[PBEsol] L21 InCu2Er: volume = 17.4 Å³ per atom [observed: volume 17.58 Å³/atom (diffraction)]
[HSE06] cubic In2Rh (Fm-3m), (111) surface, d_slab = 10.9 Å: density of states within about 0.2 eV of the Fermi level = 0.491 states/eV per atom
[r²SCAN+D3(BJ)] monoclinic TaOI2 (C2/m), two-dimensional (2D) nanosheet, 1-layer slab: ionization potential = 5.28 eV
[sX-LDA] Cd4ZnSe2Te3 (Imm2), (010) surface, 4.4 Å film: electron affinity = 3.77 eV
[TM] hexagonal In3Hf5 (P6_3/mcm), neutral vacancy on the Hf sublattice (8-fold site), supercell of 32 atoms: density of states within about 0.4 eV of the Fermi level = 0.894 states/eV per atom
[PBEsol] cubic NbGe (P2_13), (001) surface, d_slab = 12.7 Å: density of states within about 0.2 eV of the Fermi level = 0.528 states/eV per atom
[r²SCAN] trigonal GeSi5C5Sn (P3), P dopant on a Si site (site 1 of 3), sublattice concentration 1/15: substitution energy = 1.89 eV
[HSE06] orthorhombic SnIn2Pd2RhY3 (Amm2), (010) surface, d_slab = 13.2 Å (remark: doubtful: it includes the strain energy of another functional's geometry): surface energy = 1.38 J/m²
[PET-MAD-S 1.6 (machine-learned potential)] monoclinic BaHBr2 (P2/m): energy of formation = -2.00 eV per atom
[rMS-RPBEl] monoclinic BiIn4 (C2/m), (010) surface, d_slab = 4.7 Å (remark: doubtful): work function = 4.18 eV
[HSE06] orthorhombic MnYGe (Pnma), Zn dopant on a Mn site, sublattice concentration 1/8: density of states within about 0.4 eV of the Fermi level = 0.430 states/eV per atom, spin polarisation near the Fermi level = -7.78 %, net spin moment of the cell = 2.616 μB, largest spin moment on one atom = 4.103 μB
[PBEsol] cubic AlIrFeNb (F-43m), (110) surface, d_slab = 8.6 Å (remark: doubtful): net moment = 0.04 μB per atom
[r²SCAN] monoclinic Pb4AsI5 (C2/m): hole mass (harmonic mean over directions) = 0.254 m_e
[r²SCAN] tetragonal Ir8Mo (I4/mmm), (100) surface, d_slab = 16.3 Å: mean distance to the nearest neighbour = 2.645 Å, distance between the film's outermost nuclei = 14.78 Å, shortest distance between two atoms = 2.584 Å
[HSE06] cubic Ga2Ti6C (Fm-3m): density of states within about 0.4 eV of the Fermi level = 0.661 states/eV per atom, spin polarisation near the Fermi level = -17.04 %, largest spin moment on one atom = 0.304 μB
[MACE-MPA-0+D3(BJ) (machine-learned potential)] monoclinic SbAsO3 (P2_1/c), two-dimensional (2D) nanosheet, 3-layer-thick film: cleavage energy = 0.53 J/m²
[HSE06] In2MnTeO8 (Cmmm), Tl substituting for In, 12.5% Tl: calculated widest gap near the Fermi level = 2.105 eV, calculated gap between filled and empty levels = 2.105 eV, net spin moment of the cell = 12 μB, largest spin moment on one atom = 2.784 μB
[PBEsol] tetragonal AgRuScY (P4mm), (110) surface, d_slab = 7.0 Å: density of states within about 0.2 eV of the Fermi level = 0.735 states/eV per atom
[HSE06] tetragonal Ag4Pt (I4/m): energy of formation = -0.02 eV per atom
[r²SCAN] hexagonal Al3RhMg3Si2 (P-62m): lattice constant a = 6.660 Å, lattice constant c = 3.970 Å, density = 3.408 g/cm³, mean distance to the nearest neighbour = 2.612 Å, shortest distance between two atoms = 2.567 Å
[PBEsol] orthorhombic PtNb4 (Fmmm), (100) surface, d_slab = 5.2 Å (remark: doubtful): density of states within about 0.2 eV of the Fermi level = 0.968 states/eV per atom
[r²SCAN] tetragonal VMn2GeN (I4/mcm) (remark: doubtful): energy of formation = -0.51 eV per atom
[r²SCAN] MoPd3 (I4/mmm), neutral Mo-on-Pd antisite (site 2 of 2), 36-atom cell: mean outward shift of the defect site's first shell of neighbours = -0.015 Å, largest shift of a host atom = 0.078 Å
[PBEsol] cubic FeWV2 (Fm-3m) (remark: without LO-TO splitting): top optical phonon = 274 cm⁻¹
[PET-MAD-S 1.6 (machine-learned potential)] orthorhombic Au4Cs4I7Br5 (Cmm2): energy of formation = -1.06 eV per atom
[r²SCAN] hexagonal Cu2PtY3Cd3 (P-62m): reflectance at 589 nm = 58.46 %, refractive index at 589 nm = 2.257, extinction coefficient at 589 nm = 3.336, refractive index at 193 nm = 1.158, extinction coefficient at 193 nm = 1.710
[HISS] monoclinic InSbSe (Pm): mean electron mass = 0.33 electron masses
[LDA] C15 Fe2Yb (Fd-3m): density of states within about 0.4 eV of the Fermi level = 3.546 states/eV per atom, spin polarisation near the Fermi level = -26.12 %, largest spin moment on one atom = 1.348 μB
[HISS] half-Heusler PtTbSb: net moment = 2.00 μB per atom
[r²SCAN+SOC] tetragonal SnPd7Ge2 (I4/mmm), (100) surface, d_slab = 8.0 Å: density of states within about 0.2 eV of the Fermi level = 0.430 states/eV per atom
[r²SCAN] tetragonal SnGaMg14 (P4/mmm), neutral interstitial O, pure-element reservoirs, 32-atom supercell: defect formation energy = -4.22 eV
[MACE-MPA-0 (machine-learned potential)] triclinic SnGe11Si4 (P1), neutral vacancy on the Si sublattice (site 1 of 4), pure-element reservoirs, 32-atom supercell: defect formation energy = 2.07 eV